Simulation summary

PBEsol run on Nb2O3 in R-3c, No. 167 finished: D_calc = 6.82 g/cc, energy relative to competing phases = 172 meV per atom, total DOS at the Fermi energy = 0.91 per eV per atom
r2SCAN run on Fe9Ga7 in Cmmm, No. 65 finished: B_0 = 140 GPa
r2SCAN run on SrRh2Ge4 in C2/m, No. 12 finished: ΔH_f = -0.4 eV atom⁻¹
r2SCAN run on CuAlSn2 in I4/mmm finished: magnetization M = 0.0 Bohr magnetons per atom
r2SCAN+U run on BiNiO3 in P-1, No. 2 finished: largest atom-resolved magnetic moment = 1.66 μ_B, magnetisation μ_0M = 0.00 T, min(E_non-FM) − E_FM = -57 meV per magnetic atom [experiment: ordered moment 1.76 μB (for Ni, 5 K, neutron powder diffraction)]
r2SCAN run on V8WGe in R-3m, No. 166 finished: ΔH_f = -0.1 eV atom⁻¹
r2SCAN run on RbPO3 (110) surface in Immm, No. 71 finished: surface formation energy = 0.1 J/m^2
r2SCAN+rVV10 run on Pd2CdPb (331) surface in Fm-3m, No. 225 finished: work function Φ = 4.3 eV